First-principles data

crystal, symmetry, functional, bulk elastic modulus [GPa], lab value
ZrSn3S8, R-3m, DFT (r2SCAN), 43, -
ordered Hg₀.₇₅Zn₀.₂₅Se, "P3m1, trigonal", Stillinger-Weber (force field), 55, -
Pb₃S₂Se, "Cmmm, orthorhombic", PET-OMAD-S (machine-learned potential), 52, -
ordered Sc₀.₈₇₅Al₀.₁₂₅N, "P2/m, monoclinic", PET-OMat-S (machine-learned potential), 197, -
Fe₂Co₂PdNi₃, "Pmm2, orthorhombic", EAM (force field), 152, -
ordered Mg₀.₂Cd₀.₈S, "I4̄m2, tetragonal", PET-OMat-S (machine-learned potential), 54, -
MgSnN2, R3m, PET-OMAD-S (machine-learned potential), 120, -
indium arsenide (InAs), -, GFN1-xTB (tight binding), 52, bulk modulus = 57.94 GPa
ordered Ga₀.₅Al₀.₅Sb₀.₃₇₅As₀.₆₂₅, "Pm, monoclinic", MACE-MPA-0 (machine-learned potential), 60, -
Sc₂GaN₃, "P3̄m1, trigonal", MACE-MPA-0 (machine-learned potential), 203, -
In₂Al₅P₂Sb₅, "Cm, monoclinic", PET-OMat-S (machine-learned potential), 50, -
BiSbSe₂Te, "R3m, rhombohedral", PET-MAD-S 1.6+D3(BJ) (machine-learned potential), 35, "BiSbSe2Te (alloy, R-3m): bulk modulus = 46.5 GPa (high-pressure X-ray diffraction)"